We ran r²SCAN linear response on alpha-MnS (transition: Néel) and found that its θ$_{CW}$ (linear response) is -484 K, its width of the magnon spectrum calculated by linear response is 35 meV and its spin-wave speed c from linear-response exchange parameters is 15.6 km s⁻¹. Experimentally, MnS (Fm-3m) has a Curie-Weiss temperature of -465 K.